First-principles data

Within HSE06, the point defect V_{Te}^0 (site 2 of 4) in ordered ZnSe0.2Te0.8 (Cm, monoclinic) (periodic cell with 30 atoms) is found to have a calculated largest gap near E_F of 1.976 eV and a calculated HOMO-LUMO gap of 1.976 eV.
Within DD-r2SCANH, PtS4F (P-1, triclinic) is found to have a calculated largest gap near E_F of 2.591 eV and a calculated HOMO-LUMO gap of 2.591 eV.
Within GGA-PBEsol, the point defect Si_{Ge} in Zr2TiGeO8 (P2, monoclinic) (on 1 of 4 sublattice sites) is found to have a calculated largest gap near E_F of 2.854 eV and a calculated HOMO-LUMO gap of 2.854 eV.
The point defect Ga_{Nb} (3-fold site) in hexagonal perovskite Ba5Nb4O15 (on 1 of 4 sublattice sites) was studied in LDA, where its calculated largest gap near E_F equals 2.020 eV and its calculated HOMO-LUMO gap equals 0.000 eV. Experimentally, undoped Ba5Nb4O15 (P-3m1) has a band gap of 3.78 eV (powder, diffuse reflectance).
Within HSE06, MgAgSb (I-4c2) is found to have a calculated largest gap near E_F of 0.285 eV and a calculated HOMO-LUMO gap of 0.285 eV. Measurements on MgAgSb (I-4c2) find a band gap of 0.16 eV (estimate from experiment).
The point defect V_{Zn}^0 in ScZnCrO4 (Imma, orthorhombic) (periodic cell with 28 atoms) was studied in r2SCAN+rVV10 (remark: doubtful: the cells may be in different spin or electronic states, so their differences needn't come from the stated change), where its calculated largest gap near E_F equals 1.373 eV and its calculated HOMO-LUMO gap equals 0.169 eV.
Within HSE06, the point defect S_{O} (next to 3 Sc) in BaSc2O4 (Cmcm, orthorhombic) (on 1 of 24 sublattice sites) is found to have a calculated largest gap near E_F of 3.312 eV and a calculated HOMO-LUMO gap of 3.312 eV.
Sn substituting for Cr in KCrS2 (R3m) (1 in 7) was studied in HSE06, where its calculated largest gap near E_F equals 1.415 eV, its calculated HOMO-LUMO gap equals 0.937 eV, its total spin magnetic moment of the cell equals 17 μB and its largest atomic spin magnetic moment equals 3.075 μB.
ScInAl6N8 (P3m1, trigonal) was studied in HLE16, where its calculated largest gap near E_F equals 2.290 eV and its calculated HOMO-LUMO gap equals 2.290 eV.
As substituting for Sn in BaGaSnH (P3m1) (1 in 9) was studied in HSE06, where its calculated largest gap near E_F equals 0.300 eV and its calculated HOMO-LUMO gap equals 0.000 eV.
Within HSE06, Bi substituting for Ge in BeAg2GeS4 (I-4) (1 in 4) is found to have a calculated largest gap near E_F of 1.231 eV, a calculated HOMO-LUMO gap of 0.628 eV, a total spin magnetic moment of the cell of 1 μB and a largest atomic spin magnetic moment of 0.141 μB.
The point defect Y_{La} in LaAl3O6 (C2/c, monoclinic) (on 1 of 4 sublattice sites) was studied in r²SCAN, where its calculated largest gap near E_F equals 4.691 eV and its calculated HOMO-LUMO gap equals 4.691 eV.
The point defect Al_{Ga}^0 (site 2 of 3) in InGa3Al3Sb7 (Imm2, orthorhombic) (periodic cell with 28 atoms) was studied in GGA-PBEsol, where its calculated largest gap near E_F equals 0.490 eV and its calculated HOMO-LUMO gap equals 0.490 eV.
The point defect Y_{In} in corundum-type In2S3 (25% Y-doped) was studied in HSE06, where its calculated largest gap near E_F equals 2.115 eV and its calculated HOMO-LUMO gap equals 2.115 eV. In experiments on undoped In2S3 (I41/amd), the band gap is 2.12 eV (powder, optical characterisation).
Within HSE06+D3(BJ), the point defect Hf_{i}^0 in Hf2Sn2S3Se5 (P3m1, trigonal) (periodic cell with 36 atoms) is found to have a calculated largest gap near E_F of 0.250 eV and a calculated HOMO-LUMO gap of 0.000 eV.
The point defect Ag_{Zn} (site 4 of 4) in MgZn2O3 (P3m1, trigonal) (on 1 of 16 sublattice sites) was studied in PBE0, where its calculated largest gap near E_F equals 1.738 eV, its calculated HOMO-LUMO gap equals 0.000 eV, its total spin magnetic moment of the cell equals 1 μB and its largest atomic spin magnetic moment equals 0.276 μB. Experiment gives MgZn2O3 (alloy, P63mc) a band gap of 3.99 eV (film, optical transmission).
Within HSE06, the point defect N_{i}^0 in Ga6AlN7 (Cm, monoclinic) (periodic cell with 28 atoms) is found to have a calculated largest gap near E_F of 2.127 eV, a calculated HOMO-LUMO gap of 2.127 eV, a total spin magnetic moment of the cell of 1 μB and a largest atomic spin magnetic moment of 0.387 μB.
Within HSE06, the point defect P_{S} (site 4 of 7) in CdZn6S7 (R3m, rhombohedral) (on 1 of 21 sublattice sites) is found to have a calculated largest gap near E_F of 2.618 eV and a calculated HOMO-LUMO gap of 0.000 eV.
The point defect S_{Te}^0 (site 1 of 3) in Cd6STe5 (C222, orthorhombic) (periodic cell with 24 atoms) was studied in vdW-DF2, where its calculated largest gap near E_F equals 0.358 eV and its calculated HOMO-LUMO gap equals 0.358 eV.
A neutral Cs-on-Sr antisite in CsSrF3 (P4/mbm) (40-atom cell) was studied in GGA-PBEsol, where its calculated largest gap near E_F equals 5.849 eV and its calculated HOMO-LUMO gap equals 0.084 eV.
Within Hartree-Fock, the point defect Ti_{Cu} in chalcostibite CuSbS2 (Pnma, orthorhombic) (on 1 of 8 sublattice sites) (remark: doubtful: the run may have ended in a false, metastable or unconverged electronic or spin state) is found to have a calculated largest gap near E_F of 1.416 eV and a calculated HOMO-LUMO gap of 0.000 eV. In the lab, undoped CuSbS2 (Pnma) shows a band gap of 1.5 eV (approximate).
Sr2CuO2Cl (R-3m, rhombohedral) was studied in N12-SX, where its calculated largest gap near E_F equals 4.160 eV and its calculated HOMO-LUMO gap equals 4.160 eV.
Within HSE06, the point defect Pt_{Si} in beta-Y2Si2O7 (on 1 of 6 sublattice sites) is found to have a calculated largest gap near E_F of 2.669 eV and a calculated HOMO-LUMO gap of 2.669 eV.
Within HSE06, the point defect Fe_{Cu} in CuSiO3 (Pmma, orthorhombic) (on 1 of 8 sublattice sites) (remark: not the ground state; doubtful) is found to have a calculated largest gap near E_F of 2.108 eV. Experiment gives undoped CuSiO3 (dehydrated dioptase, R-3) a band gap of 3.52 eV (powder, 300 K, UV-VIS reflectance).